Calculated properties

crystal & space group & theory & calculated bandgap [eV] & lab value \\
\hline
WO$_2$Cl$_2$ & No. 42 & HSE & 3.53 & WO2Cl2 (Cc): band gap 2.8 eV (UV-vis diffuse reflectance) \\
Ca$_6$SiN$_2$Se & No. 65 & HSE & 0.94 & - \\
CuLu$_2$LiSe$_4$ & No. 11 & HSE & 2.42 & - \\
iodide sodalite (Al$_3$Na$_4$Si$_3$O$_{12}$I) & - & HSE & 5.47 & - \\
GaMn$_3$N & No. 221 & r²SCAN & 0.00 & - \\
GaHf$_2$Sb$_3$ & No. 115 & GGA-PBEsol & 0.00 & - \\
ReSeS & No. 216 & HSE & 1.04 & ReSeS (alloy, P-1): optical gap 1.39 eV (exciton peak in optical absorption) \\
NaLaS2 & R-3m & HSE & 3.38 & - \\
BeCN$_2$ & No. 9 & HSE & 3.37 & - \\
La2Si4CN6 & Pnma & HSE & 3.37 & - \\
InTh$_3$C & No. 221 & GGA-PBEsol & 0.00 & - \\
Na3AuTe2 & R-3c & HSE & 2.77 & - \\
NaSb & No. 14 & HSE & 0.89 & band gap 0.82 eV \\
LiKSiAs$_2$ & No. 119 & HSE & 0.95 & - \\
ThRuSi3 & I4mm & r²SCAN & 0.00 & - \\
PbCs$_2$Se$_3$ & No. 64 & r²SCAN & 1.12 & - \\
HfRaSeS$_2$ & No. 46 & HSE & 1.49 & - \\
ZrMgLa$_2$O$_6$ & No. 14 & DD-r2SCANH with spin-orbit coupling & 5.97 & - \\
TeO2 & P41212 & G0W0 with spin-orbit coupling & 5.16 & optical gap 3.75 eV (α) \\
gamma-Sr$_2$GeSe$_4$ & - & HSE & 2.71 & band gap 2.0 eV (optical) \\
Bi$_2$Te & No. 164 & r²SCAN & 0.00 & - \\
CuGaGeS4 & I-4 & DD-r2SCANH with spin-orbit coupling & 3.03 & - \\
TlAsO$_3$ & No. 148 & HSE & 3.05 & - \\
Ba7SrTi8O24 & R3m & HSE & 3.77 & - \\
Cu$_2$SiSe$_3$ & No. 44 & HSE & 0.52 & - \\
orthorhombic BaO7Te2Zn & Ama2 & DD-r2SCANH with spin-orbit coupling & 4.67 & - \\
BiRbS$_2$ & No. 15 & DD-r2SCANH with spin-orbit coupling & 2.52 & BiRbS2 (R-3m): band gap 1.36 eV (300 K, thermal gap) \\
InMgCl$_3$ & No. 160 & G0W0 with spin-orbit coupling & 5.74 & - \\
BeK$_4$P$_2$ & No. 166 & HSE & 1.82 & - \\
P4O7S & Pmc21 & HSE & 5.10 & - \\
Al$_3$Pd$_2$Y & No. 191 & r²SCAN & 0.00 & - \\
TiCs$_2$S$_3$ & No. 63 & r²SCAN & 1.59 & - \\